Simulation summary

A (100)-oriented surface of MnTaGe$_{4}$ [C2/m] (12.2 Å thin film) was studied in LDA, where its surface energy γ equals 1.28 J m-2.
Within GGA-PBE, a (110)-oriented surface of NbTiC$_{2}$ [P4/mmm] (6.6 Å thin film) is found to have a near-Fermi-level density of states (DOS, window half-width ≈ 0.2 eV) of 0.234 states/eV per atom.
α-MnAs was studied in GGA-PBEsol, where its magnetization M equals 1.39 μB per atom. Experimentally, MnAs (P63/mmc) has a saturation moment per atom of 1.7 μB (NiAs type).
Within HSE, a (010)-oriented surface of VNbO$_{5}$ [Cm] (5.6 Å thin film) is found to have a CBM depth below vacuum of 4.46 eV.
Within r²SCAN, ordered Sn$_{0.125}$Ge$_{0.125}$Si$_{0.75}$O$_{2}$ [C2] is found to have a lattice parameter a of 15.78 angstrom, a b-axis lattice constant of 7.110 angstrom and a unit-cell edge length c of 7.139 angstrom.
ZrTiSe2S2 [Cmmm] was studied in GFN1-xTB (tight binding) (remark: doubtful: it relaxed to a cell whose proportions differ from the given one's by over 8%), where its volume equals 21.7 Å3/atom.
Within HSE06@PBE, the (10-10) surface of wurtzite ZnS [P63mc] (13.1 Å film) is found to have a computed smallest valence-to-conduction band gap at the same k-point of 3.421 eV. In experiments on bulk ZnS (2H, P63mc), the band gap is 3.91 eV (2 K, gap at Gamma).
Within GGA-PBE, a 2D slab of ordered BiSbSe$_{0.5}$S$_{0.5}$Te$_{2}$ is found to have a lattice parameter a of 4.272 angstrom, a b-axis lattice constant of 7.399 angstrom and a thickness between the outermost atoms of 7.391 angstrom.
Within LAK, nitrogen-site carbon (site 4 of 6) in SnAl$_{6}$ZnN$_{8}$ [Pm] (substitution level 1/16) is found to have a computed largest gap near E$_{F}$ of 3.042 eV and a computed ε(lowest unoccupied) − ε(highest occupied) of 0.000 eV.
SnHfSe$_{3}$Te [Cm] was studied in LDA, where its computed E$_{gap}$ equals 0.00 eV.
Within GGA-PBEsol, a (11$\bar{2}$0)-oriented surface of delta-WN [P$\bar{6}$m2] (10.0 Å thin film) is found to have a WF of 4.53 eV. In experiments on WN (phase not stated), the work function is 5 eV.
Within PBE0@PBE, a (110)-oriented surface of cubic GaN (9.5 Å thin film) is found to have a computed smallest valence-to-conduction band gap at the same k-point of 3.493 eV. When bulk GaN (cubic, F-43m) is measured, the band gap is 3.23 eV (300 K).
Janus SnSSe [P3m1] was studied in r2SCAN+D3(BJ), where its computed E$_{gap}$ equals 1.04 eV. In the lab, SnSSe (alloy, P-3m1) shows a band gap of 1.59 eV (nanostructure, diffuse reflectance).
A 2D slab of BiSbSeTe$_{2}$ [P2/m] (3-layer) was studied in PBE+D3, where its VBM depth below vacuum equals 4.93 eV.
A (0001)-oriented slab of Ni$_{2}$Fe$_{3}$ (film thickness ~8 Å, {111}-oriented with respect to the parent cubic axes, Ru in place of the outermost Fe) was studied in GGA-PBEsol, where its magnetization M equals 1.80 μB per atom.
The (001) surface of WGe2 [I4/mmm] (16.6 Å film) was studied in PET-OMat-S (machine-learned potential), where its surface energy γ equals 1.30 J m-2.
A 2D slab of TlAuI$_{4}$ [P2$_{1}$/c] (1L nanosheet) was studied in rev-vdW-DF2, where its VBM depth below vacuum equals 6.11 eV.
MoSeTe [P63mc] was studied in LDA, where its elastic constant C$_{13}$ equals 14.89 GPa, its elastic constant C$_{33}$ equals 55.15 GPa, its elastic constant C$_{44}$ equals 20.82 GPa and its Hill-averaged Poisson ratio equals 0.209.
Within HSE06@PBE, a (11$\bar{2}$0)-oriented surface of Li$_{2}$SbNbO$_{6}$ [R$\bar{3}$] (10.4 Å thin film) is found to have a CBM depth below vacuum of 4.55 eV.
Within rSCAN, a (10$\bar{1}$0)-oriented surface of wurtzite AlAs (7.0 Å thin film) (remark: doubtful: it includes the strain energy of another functional's geometry) is found to have a surface energy γ of 0.73 J m-2.
Within GGA-PBE, TcLiAgCl$_{6}$ [R3] (remark: doubtful) is found to have a near-Fermi-level density of states (DOS, window half-width ≈ 0.4 eV) of 0.808 states/eV per atom.
Within GGA-PBEsol, rutile SnO2 [P42/mnm] (under +2% of biaxial strain in the (001) plane) is found to have a lattice parameter a of 4.857 angstrom and a unit-cell edge length c of 3.179 angstrom. In experiments on unstrained SnO2 (P42/mnm), a = 4.74, c = 3.187 Å (powder, room-temperature XRD).
AuCu$_{3}$Sn$_{4}$ [P$\bar{3}$m1] was studied in GGA-PBEsol, where its near-Fermi-level density of states (DOS, window half-width ≈ 0.4 eV) equals 0.360 states/eV per atom.
LaBiScAlO6 [R3] was studied in LDA, where its ΔE$_{f}$ equals -3.23 eV atom⁻¹.